First-principles data

Compound & Symmetry & expt. & Method & Bulk modulus B$_{0}$ [GPa] \\
\hline
Y2C3N6 & C2/m & - & SevenNet-0 (machine-learned potential) & 105 \\
Ir$_{3}$Si$_{2}$ & P$\bar{3}$m1, No. 164 & - & DFT-PBEsol & 267 \\
Ca$_{2}$ZnIn$_{3}$ & Cm, No. 8 & - & SevenNet-0 (machine-learned potential) & 38 \\
CeNiAs & P6$_{3}$/mmc, No. 194 & - & SevenNet-0 (machine-learned potential) & 104 \\
silver gallium oxide & C2/m, No. 12 & AgGaO2 (delafossite, R-3m): bulk modulus 172 GPa (powder, high-pressure X-ray diffraction) & DFT-r2SCAN & 161 \\
Ta$_{7}$Cr & Cmmm, No. 65 & - & DFT-HSE06 & 204 \\
Hf3SSe5 & P3m1 & - & rVV10 & 37 \\
HfPt2O6 & P-31m & - & DFT-PBEsol & 228 \\